DFT results

RPBE gives L12 MnNi3 (space group Pm-3m, No. 221) (remark: doubtful) an average Fermi velocity of 2.535 10⁵ m/s.

r²SCAN+rVV10 predicts that the (11-20) surface of ThAl2 (space group P6/mmm) (4.4 Å film) has an E_surf of 1.7 J/m2.

LDA gives a free-standing 2D crystal of VPBr (space group P63mc, No. 186) (1 layer) a magnetic moment per atom of 0.1 μ_B/atom.

PBE predicts that a free-standing 2D crystal of VMn3O8 (space group R-3m, No. 166) (1 layer) has a computed energy band gap of 0.0 eV.

HSE06@PBE gives a free-standing 2D crystal of PbBrI (space group R3m, No. 160) (1 layer) a computed energy band gap of 3.5 eV.

LDA predicts that a free-standing 2D crystal of GeBiSbSe4 (space group R3m, No. 160) (1 layer) has a heat of formation of -0.2 eV/atom.

PBEsol gives the hcp metallic rhodium (11-20) surface (6.8 Å film) a vacuum work function of 4.7 eV. Experiment gives Rh (fcc, Fm-3m) a work function of 4.98 eV (298 K).

PBE gives Al5Sb4Bi (space group I-4m2, No. 119) a lattice parameter a of 4.433 Å and a cell parameter along the c axis of 31.27 Å.

PBE+D3 gives a free-standing 2D crystal of SnBeS2 (space group Cm, No. 8) (3 layers) a computed energy band gap of 1.4 eV.

PBE+D4 predicts that Sb substituting for Te (next to 2 Cd and 2 Hg) in CdHgSTe (space group P2) (1 in 6) (remark: doubtful: it includes the strain energy of another functional's geometry) has a substitution energy E_sub of 0.9 eV.

PBEsol gives a neutral tungsten-site vacancy (VW) in TiWPd2Si4 (space group P4/mmm, No. 123) (32-atom cell) a mean radial displacement of the defect's first coordination shell (positive outward) of -0.061 Å and a maximum host-atom displacement Δr_max of 0.087 Å.

LDA predicts that a sheet of HfZrS2Se2 (space group Cm) (2 layers) has a computed energy band gap of 0.4 eV.

PBE predicts that La2AlGaO6 (space group C2/m, No. 12) has a heat of formation of -3.0 eV/atom.

SevenNet-0+D3(BJ) (machine-learned potential) predicts that Cs2PbGeCl6 (space group Fm-3m, No. 225) (remark: doubtful: the cell and its end members may not have kept one structure) has an alloy formation enthalpy from the R3m parent compounds CsGeCl3 and CsPbCl3 of 14.13 meV per atom.

PBEsol predicts that neutral carbon on the nitrogen site (CN) in TaNbCN (space group P63mc, No. 186) (under -0.8% of biaxial strain in the (0001) plane, 32-atom cell) (remark: doubtful: the average over energy may be far from the value at the Fermi level itself, and can even change the other way) has a DOS within ~0.4 eV of E_F of 0.291 states/eV per atom.

PBEsol predicts that a scandium-for-titanium substitution (ScTi) in titanium(IV) oxide (space group Pnma, No. 62) (1 in 8) has a lattice parameter a of 6.086 Å, a cell length b of 3.799 Å, a cell parameter along the c axis of 8.872 Å, an average bond length at the dopant site (5 nearest neighbors) of 2.026 Å and a change in average atomic volume of 3.563 %.

PBE gives the (100) surface of In3GaTe4 (space group I-42m) (8.2 Å film) a computed minimum direct energy gap of 0.537 eV.

PBE gives a cadmium-for-indium substitution (CdIn) (3-fold site) in In2NAs (space group R3m, No. 160) (under -2% of biaxial strain in the (0001) plane (on the ordered crystal's own axes), 7.14% Cd) a DOS within ~0.4 eV of E_F of 0.191 states/eV per atom.

PBE predicts that the Ga6AsP2Sb3 (10-10) surface (space group P31m, No. 157) (6.2 Å film) has an average nearest-neighbor distance ⟨d_NN⟩ of 2.454 Å, a geometric slab thickness excluding atomic radii of 4.937 Å and a separation of the closest pair of atoms of 2.336 Å.

PBE gives Y4Hf3ZrO14 (space group R-3m, No. 166) an alloy formation enthalpy from the Fd-3m parent compounds Y2Hf2O7 and Y2Zr2O7 of 0.193 meV per atom.

MACE-MPA-0 (machine-learned potential) predicts that the RbHg2 (100) surface (space group Imma, No. 74) (5.3 Å film) has an E_surf of 0.2 J/m2.

MACE-MPA-0+D3(BJ) (machine-learned potential) predicts that a neutral barium-site vacancy (VBa) in Ba2ZrHfO6 (space group P4/mmm, No. 123) (30-atom cell, from the pure elements) has a formation energy of 8.5 eV.

MS2 gives the chalcopyrite CGSe (110) surface (4.0 Å film) an EA of 3.5 eV. In experiments on CuGaSe2 (I-42d), the electron affinity is 4 eV.

PBEsol predicts that the (110) facet of orthorhombic tridymite (silicon(IV) oxide) (space group C2221, No. 20) (13.1 Å film) has a computed minimum direct energy gap of 1.630 eV. Measurements on bulk SiO2 (P42/mnm) find an optical gap of 8.75 eV (single crystal, 290 K, optical absorption threshold).